CrAs2 (space group Cmc21), (010) surface, 11.3 Å film | DFT-r2SCAN | theoretical Eg: 0.00 eV
Pt2IrY3Mg3 (space group P-62m) | r2SCAN+D3(BJ) | theoretical Eg: 0.00 eV
AlRu3Ta2 (101) (space group P4/mmm), 8.8 Å film | DFT-PBEsol | theoretical Eg: 0.00 eV
Al4NiRh2Ru (110) (space group P4mm), 6.3 Å film | DFT-HSE06 | theoretical Eg: 0.00 eV
Bi2NiRbCs (space group Cmcm) | DFT (LDA) | theoretical Eg: 0.00 eV
Sn4TiS5Se5 (space group Cm), 2D slab, 1 layer | DFT (LDA) (remark: doubtful: the gap is so narrow that the bands may be crossed or inverted) | theoretical Eg: 0.04 eV
Al2Ru (001) (space group I4/mmm), 16.8 Å film | DFT-PBEsol | theoretical Eg: 0.00 eV [expt.: bulk Al2Ru (Fddd): band gap = 0.3 eV (polycrystal, 95% dense, Arrhenius fit of resistivity above 500 K)]
MgZrAg (space group P4/nmm), (110) surface, 11.6 Å film | rMS-RPBEl | theoretical Eg: 0.00 eV
silver tetraiodomercurate(II) (Ag2HgI4) (space group I-42m), (101)-oriented surface, 11.3 Å film | DFT-PBEsol | theoretical Eg: 1.55 eV [expt.: Ag2HgI4 (I-4): band gap = 2.45 eV (nanostructure, diffuse reflectance)]
Al3Ir3Ta2 (space group P-4m2) | DFT-PBEsol | theoretical Eg: 0.00 eV
VAgCs2S4 (space group Fddd) | DFT-HSE06 | theoretical Eg: 2.46 eV
MgRb2CsBr5 (space group Immm) | DFT (LDA) | theoretical Eg: 3.46 eV
SnAuCa4N2 (010) (space group Amm2), 7.0 Å film | HSEsol | theoretical Eg: 0.00 eV
W2Mo8Cr (space group C2/m), (001) surface, 13.4 Å film | DFT-HSE06 | theoretical Eg: 0.00 eV
MgNiSi (space group P4/nmm), (100) surface, 7.7 Å film | PBEsol+DMFT | theoretical Eg: 0.00 eV
AgRh2Sr6 (10-11) (space group P-31m), 9.5 Å film | DFT-HSE06 | theoretical Eg: 0.00 eV
ZnCsAs (11-20) (space group P-6m2), 6.3 Å film | DFT-r2SCAN | theoretical Eg: 1.36 eV
Hf2ZnN (space group R-3m), (11-20) surface, 8.0 Å film | DFT-HSE06 | theoretical Eg: 0.00 eV
Ti2Nb5Mo (space group I4/mmm), (100) surface, 6.8 Å film | DFT-PBEsol | theoretical Eg: 0.00 eV
ZnCd2S2Se (space group Cmc21) | DFT-PBEsol | theoretical Eg: 1.12 eV
MgLa2Y (space group P4mm), (110) surface, 10.4 Å film | r2SCAN+D3(BJ) | theoretical Eg: 0.00 eV
hR24-WB3 (space group R-3m), (10-10) surface, 6.0 Å film | DFT-HSE06 | theoretical Eg: 0.00 eV
InNiRuZr (space group F-43m) | HSE12s | theoretical Eg: 0.00 eV
MgSc4Ag, (101) film, about 13 Å thick, with Y for the outermost Sc | DFT-PBEsol | theoretical Eg: 0.00 eV